{"formula": "Y2Zr2O7", "sg": "Amm2", "xc": "DFT-r2SCAN", "B_0 [GPa]": 188}
{"formula": "rhenium boride (Re₃B)", "sg": "R-3c", "xc": "DFT-r2SCAN", "B_0 [GPa]": 359, "experiment": "Re3B (Cmcm): bulk modulus 409 GPa (high-pressure X-ray diffraction)"}
{"formula": "SrC₂ (strontium carbide)", "sg": "P2", "xc": "DFT-PBEsol", "B_0 [GPa]": 63}
{"formula": "CaB₃Te", "sg": "I4/mmm", "xc": "r²SCAN+rVV10", "B_0 [GPa]": 48}
{"formula": "Ca₂Co₃RuGa₃Ge", "sg": "Pmm2", "xc": "DFT-r2SCAN", "B_0 [GPa]": 87}
{"formula": "Sc₂SeS₂", "sg": "Fddd", "xc": "r²SCAN+rVV10", "B_0 [GPa]": 62}
{"formula": "HfOS (hafnium oxysulfide)", "sg": "P2₁3", "xc": "DFT-r2SCAN", "B_0 [GPa]": 151}
{"formula": "NiMn2O4", "sg": "P2/m", "xc": "r²SCAN+U", "B_0 [GPa]": 143, "experiment": "NiMn2O4 (Fd-3m): bulk modulus 206 GPa"}
{"formula": "Ti₄Mn₄Al intermetallic", "sg": "I4mm", "xc": "DFT-r2SCAN", "B_0 [GPa]": 105}
{"formula": "Cr₃Fe₃Ge₂B", "sg": "P-62m", "xc": "DFT-r2SCAN", "B_0 [GPa]": 114}
{"formula": "zircon-type thorium silicate", "xc": "DFT-r2SCAN", "B_0 [GPa]": 177}
{"formula": "HgZnSeI₂", "sg": "Cm", "xc": "DFT-r2SCAN", "B_0 [GPa]": 18}
{"formula": "Y₄MgFe intermetallic", "sg": "F-43m", "xc": "DFT-r2SCAN", "B_0 [GPa]": 44}
{"formula": "manganese copper aluminum boride (Mn₈CuAl₃B₈)", "sg": "P2/m", "xc": "DFT-r2SCAN", "B_0 [GPa]": 148}
{"formula": "Mn₃GeC", "sg": "Cmcm", "xc": "DFT-r2SCAN", "B_0 [GPa]": 127}
{"formula": "Co₂PdZn₂ intermetallic", "sg": "P4/nmm", "xc": "DFT-r2SCAN", "B_0 [GPa]": 150}
{"formula": "BaAu₂(AsO₄)₂", "sg": "P-1", "xc": "DFT-r2SCAN", "B_0 [GPa]": 46}
{"formula": "Ca2Si", "sg": "Fm-3m", "xc": "r²SCAN+rVV10", "B_0 [GPa]": 40}
{"formula": "scandium nickel antimonide (Sc₅Ni₂Sb)", "sg": "I4/mcm", "xc": "DFT-PBEsol", "B_0 [GPa]": 84}
{"formula": "TaAs", "sg": "P-6m2", "xc": "DFT-PBEsol", "B_0 [GPa]": 188}
{"formula": "NbAs (niobium arsenide)", "sg": "I4₁md", "xc": "DFT-r2SCAN", "B_0 [GPa]": 172, "experiment": "bulk modulus 180 GPa (tetragonal, high-pressure XRD)"}
{"formula": "nickel aluminum silicide (Ni₄AlSi₃)", "sg": "P-6m2", "xc": "DFT-r2SCAN", "B_0 [GPa]": 191}
{"formula": "SrSn₂ intermetallic", "sg": "R-3m", "xc": "DFT-PBEsol", "B_0 [GPa]": 38}
{"formula": "calcium silver sulfide (CaAg₂S₂)", "sg": "I4₁/amd", "xc": "DFT-r2SCAN", "B_0 [GPa]": 50}